First-principles data

Task: estimate the PBEsol result for Al₃B₄N₇ (R3m, #160).
Answer: elastic constant C13 99.25 GPa, elastic constant C33 720.4 GPa, elastic constant C44 128.1 GPa, Poisson's ratio (Hill average) 0.249, Vickers hardness (empirical estimate) 24.31 GPa and longitudinal speed of sound in a polycrystal 11.97 km/s

Q: What does r2SCAN give for BaBi₂ZrO₆ (R3̄, #148)?
A: The electron effective mass is 0.62 m_e.

Task: estimate the PET-OMat-S (machine-learned potential) result for Mg₅Sn₃Se₈ (R3̄m, #166).
Answer: formation energy -0.88 eV/atom

Q: What does PET-OMAD-S (machine-learned potential) give for CdZn₂S₃ (P3m1, #156) (+2.4% biaxial strain in the (11-20) plane, other dimensions held)?
A: The energy relative to the unstrained cell is 11.78 meV/atom and the mean in-plane stress, positive in tension is 3.561 GPa.

Task: estimate the HSE06 result for Zr₂HfNbSe₈ (C2/m, #12) (-1% biaxial strain in the (100) plane).
Answer: computed band gap 0.00 eV

Task: estimate the GFN1-xTB (tight binding) result for zinc-blende aluminum arsenide (F4̄3m, #216) (+1.5% biaxial strain in the (001) plane).
Answer: volume 21.9 Å³/atom
In the lab, unstrained AlAs (F-43m) shows a volume of 22.67 Å³/atom (diffraction).

Task: estimate the PBEsol result for HfSn₂PtS₈ (C2/m, #12) (+3% biaxial strain in the (100) plane, other dimensions held).
Answer: energy relative to the unstrained cell 10.41 meV/atom and mean in-plane stress, positive in tension 2.353 GPa

Q: What does MACE-MPA-0 (machine-learned potential) give for Zn₂Ga₂O₅ (R3m, #160) (+3% biaxial strain in the (10-10) plane)?
A: The energy relative to the unstrained cell is 11.97 meV/atom and the mean in-plane stress, positive in tension is 5.545 GPa.

Task: estimate the PET-OMat-S (machine-learned potential) result for CsSiS₃ (P1̄, #2) (-1.5% uniaxial strain along [100]).
Answer: energy relative to the unstrained cell 1.412 meV/atom and uniaxial stress, positive in tension -1.031 GPa

Q: What does PET-MAD-S 1.6 (machine-learned potential) give for Hg₆ZnS₂Se₅ (R3m, #160)?
A: The lowest optical phonon at the zone centre (negative if imaginary) is 13.98 cm⁻¹.

Task: estimate the PBEsol result for In₅N₂P₂As (Imm2, #44).
Answer: shear modulus (Hill average) 32.49 GPa, Young's modulus (Hill average) 86.24 GPa, Poisson's ratio (Hill average) 0.327, Vickers hardness (empirical estimate) 4.905 GPa, longitudinal speed of sound in a polycrystal 4.688 km/s and transverse speed of sound in a polycrystal 2.375 km/s

Task: estimate the BEEF-vdW result for Ta2O5 (Cmmm) (started as P2/m).
Answer: volume 14.2 Å³/atom
Measurements on Ta2O5 (Pmmm) find a volume of 12.73 Å³/atom (diffraction).